1. LiNbO2 (P63/mmc): HSE06@PBE computed smallest direct gap 2.430 eV
2. dolomite MgCaC2O6 (R-3), at p = 8 GPa: PBEsol computed smallest direct gap 5.494 eV
3. cristobalite-type boron arsenate (I-4), biaxially strained by +1.5% in the (001) plane, cell otherwise fixed: HSE06 computed smallest direct gap 7.136 eV
4. frankdicksonite (barium fluoride): r2SCAN0 computed smallest direct gap 10.03 eV [experiment: smallest direct gap = 11.0 eV (fluorite, single crystal, Γ15-Γ1 interband transition, above exciton peak, reflection spectra)]
5. GaBAs2 (R3m), biaxially strained by -1.5% in the (0001) plane: PBE+D4 (remark: doubtful: the gap is so narrow that the bands may be crossed or inverted) computed smallest direct gap 0.404 eV
6. zircon-type yttrium arsenate: PW91 computed smallest direct gap 3.343 eV
7. half-Heusler NiLuSb (F-43m): HSE06 computed smallest direct gap 1.588 eV
8. wurtzite CdSe (P63mc), -3% biaxial strain in the (0001) plane, other dimensions held: PBE+D3(BJ) computed smallest direct gap 0.658 eV [experiment: unstrained CdSe (P63mc): band gap = 1.7 eV (bulk)]
9. AlIn2As3 (I-4m2): GW (G0W0 from PBEsol) computed smallest direct gap 0.949 eV
10. rock-salt PbTe (Fm-3m), +2.25% biaxial strain in the (001) plane: PBE0 computed smallest direct gap 1.675 eV [experiment: unstrained PbTe (rocksalt, Fm-3m): smallest direct gap = 0.32 eV (300 K, direct)]
11. wurtzite magnesium selenide (P6_3mc), at p = 4.5 GPa: PBEsol computed smallest direct gap 2.830 eV [experiment: MgSe (zinc blende, F-43m) at ambient pressure: band gap = 4.05 eV (300 K)]
12. BaLiSb (P6_3/mmc): HSE06@PBE computed smallest direct gap 1.372 eV
13. GaB2N2P (I-4m2): HSE03 computed smallest direct gap 1.640 eV
14. zinc-blende Si0.5Ge0.5, biaxially strained by +1% in the (001) plane, cell otherwise fixed: PBEsol computed smallest direct gap 1.384 eV
15. cesium auride (CsAu) (Pm-3m): PBE0 computed smallest direct gap 2.289 eV
16. AlYScN3 (P3m1): GW (G0W0 from PBEsol) computed smallest direct gap 2.346 eV
17. AlGaBAs3 (P3m1), biaxially strained by +3% in the (11-20) plane: HSE03 computed smallest direct gap 0.451 eV
18. rock-salt CaS (Fm-3m), at 1 GPa: HSE06 computed smallest direct gap 4.450 eV [experiment: CaS (NaCl type, Fm-3m) at ambient pressure: smallest direct gap = 5.34 eV (single crystal, 2 K, direct gap at X point)]
19. Al2GaN3 (P3m1): PBEsol0 computed smallest direct gap 5.011 eV [experiment: Al2GaN3 (alloy, P63mc): band gap = 4.87 eV (film, optical transmittance and reflectance)]
20. barium selenide (BaSe) (Fm-3m), with the lattice vectors of BaS: PW91 computed smallest direct gap 2.014 eV [experiment: unstrained BaSe (NaCl structure, Fm-3m): smallest direct gap = 3.66 eV (2 K, at X)]
21. wurtzite gallium nitride: r2SCAN+D3(BJ) computed smallest direct gap 2.524 eV [experiment: band gap = 3.4 eV (wurtzite, at Γ)]
22. ordered Ga0.5Al0.5N (P3m1), biaxially strained by -1% in the (11-20) plane: HSE06@PBE computed smallest direct gap 4.286 eV
23. CdCN2 (R-3m): HSE06@PBE computed smallest direct gap 3.595 eV
24. TiSiC2 (P3m1), ε_[1-100] = +1%, uniaxial: revPBE (remark: doubtful: the k-points may have missed a band edge, or a crossing of bands) computed smallest direct gap 1.090 eV
25. zinc-blende GaAs (F-43m), -1.5% uniaxial strain along [001]: PBE (remark: doubtful: the gap is so narrow that the bands may be crossed or inverted) computed smallest direct gap 0.117 eV [experiment: unstrained GaAs (cubic, F-43m): band gap = 1.42 eV (direct)]
26. rock-salt BaTe (Fm-3m), +1.5% uniaxial strain along [001], other dimensions held: PBEsol computed smallest direct gap 1.821 eV
27. Mg2Si (Fm-3m), +1% uniaxial strain along [111]: HSEsol computed smallest direct gap 2.481 eV [experiment: unstrained Mg2Si (Fm-3m): smallest direct gap = 2.17 eV (roughly, at 77 K, by reflectivity)]
28. ordered In0.75Al0.25N (P3m1): GLLB-SC computed smallest direct gap 0.994 eV
29. 2H-aluminum nitride, at p = 10 GPa: PBEsol computed smallest direct gap 4.489 eV [experiment: AlN (adamantine, P63mc) at ambient pressure: band gap = 6.2 eV (300 K)]
30. 3C-SiC (F-43m): HSE06@PBE computed smallest direct gap 5.769 eV [experiment: smallest direct gap = 5.8 eV (3C, X5v-X1c critical point transition, assigned with band calculation, reflectivity)]
31. WMgBa2S6 (Fm-3m): HSE06 computed smallest direct gap 0.476 eV
32. ordered Mg0.5Zn0.5O (P4/mmm): PBEsol computed smallest direct gap 2.856 eV [experiment: Mg0.5Zn0.5O (alloy, P63mc): band gap = 4.5 eV (film)]